DFT results

## AlCr₂C MAX phase in P6₃/mmc
HSE06+D3 results
volume: 11.2 Å³/atom

## full-Heusler TiRu₂Ge
r²SCAN results
volume: 13.8 Å³/atom

## cristobalite-type BPO₄ in I4̄
AM05 results
volume: 10.9 Å³/atom
experiment: volume = 10.38 Å³/atom (diffraction)

## SiI4 in Pa-3
BEEF-vdW results
volume: 51.7 Å³/atom
experiment: volume = 42.98 Å³/atom (diffraction)

## Bi3(TeO6)(BO3) in P63
r²SCAN results
volume: 14.0 Å³/atom
experiment: volume = 13.97 Å³/atom (293 K, diffraction)

## FeSi-type AlPt
vdW-DF2 results
volume: 16.0 Å³/atom

## NH4Cl in P-43m
revPBE+D3 results
volume: 9.2 Å³/atom

## L21 SnNiCu₂
revPBE+D3 results
volume: 13.1 Å³/atom
experiment: volume = 13.26 Å³/atom (diffraction)